DFT results

monoclinic NbB<sub>4</sub> (C2/m) by DFT (PBEsol) => volume 9.0 Å³/atom
HfTiSi4 (Pmma) by DFT (r2SCAN) => volume 15.2 Å³/atom
pyrite-type GeN<sub>2</sub> by DFT (r2SCAN) => volume 8.6 Å³/atom
tetragonal Fe<sub>5</sub>Si (P4/mmm) by SevenNet-0 (machine-learned potential) (remark: doubtful: it relaxed to a cell whose proportions differ from the given one's by over 8%) => volume 11.5 Å³/atom
Sc5Al3 (P4/mmm) by PET-OMAD-S (machine-learned potential) => volume 20.2 Å³/atom
orthorhombic MnCoCuNi (Pmmm) by TM => volume 11.2 Å³/atom
orthorhombic Ti<sub>5</sub>Al<sub>3</sub> (Fmmm) by DFT (PBEsol) => volume 16.0 Å³/atom
RuCo2Ni (P-6m2) by DFT (r2SCAN) => volume 11.6 Å³/atom
Pb2SnSTeSe (Cmcm) by hybrid DFT (HSE06) => volume 30.1 Å³/atom
hexagonal yttrium fluoroselenide (YSeF) (P6<sub>3</sub>/mmc) by PET-MAD-S 1.6+D3(BJ) (machine-learned potential) => volume 21.2 Å³/atom; vs experiment: YSeF (Pnma): volume 21.28 Å³/atom (diffraction)
monoclinic In<sub>3</sub>AlGaP<sub>2</sub>As<sub>3</sub> (Pm) by MACE-MPA-0 (machine-learned potential) => volume 26.0 Å³/atom
monoclinic Mn<sub>2</sub>FeCo (Cm) by MACE-MPA-0 (machine-learned potential) => volume 10.5 Å³/atom
Y2Cu2Ga (Cmmm) by DFT (r2SCAN) => volume 19.9 Å³/atom
Ta2WMo2 (Fmm2) by DFT (PBEsol) => volume 16.2 Å³/atom
NaIBr2 (P63/mmc) by PET-OMat-S (machine-learned potential) => volume 39.7 Å³/atom
delafossite silver aluminum oxide (R-3m) by MACE-MPA-0+D3(BJ) (machine-learned potential) => volume 11.2 Å³/atom; vs experiment: AgAlO2 (P63/mmc): volume 11.09 Å³/atom (diffraction)
trigonal ordered Cd<sub>0.75</sub>Hg<sub>0.25</sub>Te (P3m1) by DFT (r2SCAN) => volume 35.3 Å³/atom
Ca2Ru4B2Sn3Si (I4mm) by hybrid DFT (HSE06) => volume 17.5 Å³/atom
RhMn2NiSe8 (C2/m) by r2SCAN+rVV10 (remark: not the ground state) => volume 19.8 Å³/atom
orthorhombic AgSbSe (Pnma) by DFT (r2SCAN) => volume 29.5 Å³/atom
monoclinic Fe<sub>2</sub>RuCo<sub>5</sub>Ni<sub>2</sub> (Cm) by DFT (PBEsol) => volume 10.8 Å³/atom
ScSbTe (I4/mmm) by PET-OMAD-S (machine-learned potential) => volume 24.7 Å³/atom
CaLa2Pd2 (P4/mbm) by DFT (PBEsol) => volume 25.9 Å³/atom
rhombohedral SnLaBiPbO<sub>6</sub> (R3) by MACE-MPA-0+D3(BJ) (machine-learned potential) => volume 16.0 Å³/atom